Simulation summary

Formula & Symmetry & Functional & Result & measured \\
\hline
DyAl2 & Fd-3m & r2SCAN meta-GGA & interband ε2 (3 eV) 16; interband ε2 (5 eV) 6.3 & - \\
Mn$_{2}$TiSi & No. 123 & r2SCAN meta-GGA & interband ε2 (0.5 eV) 38; interband ε2 (0.75 eV) 36; interband ε2 (1 eV) 29; interband ε2 (1.25 eV) 24; interband ε2 (1.5 eV) 23; interband ε2 (2 eV) 24 & - \\
Pd3CuZn2 & Cmmm & r2SCAN meta-GGA & absorption of a small sphere in water (400 to 700 nm) 21 μm²/μm³; absorption of a small sphere in water (700 to 1350 nm) 5.4 μm²/μm³ & - \\
Hf$_{6}$Fe$_{2}$N & No. 14 & r2SCAN meta-GGA & states at the Fermi level per eV per atom of its element (Hf 5d) 0.60; states at the Fermi level per eV per atom of its element (Fe 3d) 0.64; states at the Fermi level per eV per atom of its element (N 2p) 0.055 & - \\
KS$_{2}$F$_{9}$ & No. 2 & r²SCAN+rVV10 & energy above hull 41 meV/atom; cohesive energy 3.24 eV/atom; density 2.69 g/cm³ & - \\
Zr$_{2}$Sn$_{3}$ & No. 12 & r2SCAN meta-GGA & nearest neighbours (Zr–Sn) 2.91 Å & - \\
LaAl$_{4}$Cm$_{3}$O$_{12}$ & No. 155 & HSE06 hybrid DFT & theoretical band gap with spin-orbit coupling 5.14 eV & - \\
PdGaTeO$_{6}$ & No. 15 & r2SCAN meta-GGA & mean electron effective mass 1.10 electron masses & - \\
Pd$_{6}$Au$_{2}$Zn & No. 12 & r2SCAN meta-GGA & field gradient Vzz (Zn) -0.70 ×10²¹ V/m²; field gradient's asymmetry (Zn) 0.91; quadrupole coupling size (Zn) 2.07 MHz; highest NQR line (Zn) 0.556 MHz & - \\
Ca$_{2}$Ir$_{2}$Sn & No. 71 & r2SCAN meta-GGA & resistivity times mean free path along worst axis 30.7 ×10⁻¹⁶ Ω m² & - \\
CuGeF$_{5}$ & No. 71 & r2SCAN meta-GGA & density 4.19 g/cm³ & - \\
Sr$_{7}$HfN$_{6}$ & No. 60 & r2SCAN meta-GGA & electron density of states mass 0.40 m_e; effective density of conduction states at 300 K 6.3e+18 per cm³; distance to the next conduction band 0.66 eV; hole mass 7.9 m_e; hole density of states mass 6.9 m_e; effective density of valence states at 300 K 4.5e+20 per cm³ & - \\
Ti$_{2}$RuGa$_{3}$ & No. 194 & r2SCAN meta-GGA & electrons per atom (filled shells, Ti 3d) 2.8; band centre from the Fermi level (filled shells, Ti 3d) -1.58 eV; electrons per atom (filled shells, Ru 4d) 7.4; band centre from the Fermi level (filled shells, Ru 4d) -2.68 eV; electrons per atom (filled shells, Ga 4s) 1.0; band centre from the Fermi level (filled shells, Ga 4s) -7.58 eV & - \\
Zn3InSb3 & R-3 & r²SCAN+rVV10 & mean Bader charge (Zn) 0.28 e; mean Bader charge (In) 0.58 e; mean Bader charge (Sb) -0.48 e & - \\
KOCN & R3m & r2SCAN meta-GGA & mean Bader charge (K) 0.89 e; mean Bader charge (C) 1.95 e; mean Bader charge (O) -1.32 e; mean Bader charge (N) -1.52 e & - \\
Mn$_{2}$RuSe$_{4}$ & No. 12 & r2SCAN meta-GGA & electrons per atom (filled shells, Mn 3d) 5.3; band centre from the Fermi level (filled shells, Mn 3d) -3.54 eV; electrons per atom (filled shells, Ru 4d) 7.1; band centre from the Fermi level (filled shells, Ru 4d) -2.41 eV; electrons per atom (filled shells, Se 4p) 4.6; band centre from the Fermi level (filled shells, Se 4p) -3.78 eV & - \\
Pt$_{2}$VS$_{6}$ & No. 2 & r²SCAN+rVV10 & elastic constant (C45) -10.5 GPa; elastic constant (C46) -3.1 GPa; elastic constant (C56) 3.8 GPa & - \\
orthorhombic Eu2ThH8 & No. 71 & r2SCAN meta-GGA & mean electron effective mass 2.30 electron masses & - \\
Ti$_{3}$Ir$_{2}$Au & No. 123 & r2SCAN meta-GGA & electrons per atom (filled shells, Ti 3d) 2.8; band centre from the Fermi level (filled shells, Ti 3d) -2.49 eV; electrons per atom (filled shells, Ir 5d) 7.9; band centre from the Fermi level (filled shells, Ir 5d) -3.75 eV; electrons per atom (filled shells, Au 5d) 9.6; band centre from the Fermi level (filled shells, Au 5d) -5.28 eV & - \\
Ba2Pt4In3Ge & P-4m2 & r2SCAN meta-GGA & mean Bader basin volume (Ba) 25.4 Å³; mean Bader basin volume (Pt) 27.0 Å³; mean Bader basin volume (In) 19.4 Å³; mean Bader basin volume (Ge) 19.6 Å³ & - \\
Rb$_{2}$NpO$_{4}$(O$_{2}$) & No. 71 & r2SCAN meta-GGA & energy above hull 97 meV/atom; cohesive energy 4.56 eV/atom; density 4.81 g/cm³; formation energy with spin-orbit coupling -2.038 eV/atom & - \\
BaRhAuP & No. 129 & r2SCAN meta-GGA & theoretical band gap 0.0 eV & - \\
CaCoTe$_{2}$O$_{8}$ & No. 65 & r²SCAN+U & mean spins with what they induce (Co) 3 μB & - \\
orthorhombic SiP & Cmc21 & HSE06 hybrid DFT & theoretical band gap 1.9 eV & band gap = 1.71 eV \\
TiTa$_{3}$O$_{6}$ & No. 148 & r²SCAN+U & electron mass (in the ab plane) 4.5 m_e; electron mass (along c) 5.2 m_e & - \\
Zr3Ir2CuZn2Al & Amm2 & r2SCAN meta-GGA & reflectance (450 nm) 53 %; reflectance (550 nm) 57 %; reflectance (633 nm) 56 %; reflectance (650 nm) 57 % & - \\
LuNbB4 & P6/mmm & r2SCAN meta-GGA & states at the Fermi level per eV per atom of its element (Lu 5d) 0.19; states at the Fermi level per eV per atom of its element (Lu 4f) 0.007; states at the Fermi level per eV per atom of its element (Nb 4d) 0.46; states at the Fermi level per eV per atom of its element (B 2p) 0.061 & - \\
PdPt$_{8}$B$_{5}$ & No. 12 & r2SCAN meta-GGA & colour CIELAB (L*) 74; colour CIELAB (a*) 2; colour CIELAB (b*) 1; colour CIELAB (C*) 2 & - \\
Ti$_{2}$PS$_{10}$ & No. 18 & r²SCAN+rVV10 shifted to the HSE06 gap & refractive index at 589 nm (along a) 2.92; refractive index at 589 nm (along b) 2.65; refractive index at 589 nm (along c) 2.58 & - \\
PdCuSn & No. 107 & r2SCAN meta-GGA & reflectance (450 nm) 48 %; reflectance (550 nm) 54 %; reflectance (633 nm) 69 %; reflectance (650 nm) 72 % & - \\
YRh2GaSi & P4/nmm & HSE06 hybrid DFT & theoretical band gap 0.0 eV & - \\
Mg$_{3}$Rh$_{2}$AuIn$_{3}$ & No. 189 & r2SCAN meta-GGA & wavelength (dip in reflectance) 520 nm; reflectance (dip in reflectance) 43 % & - \\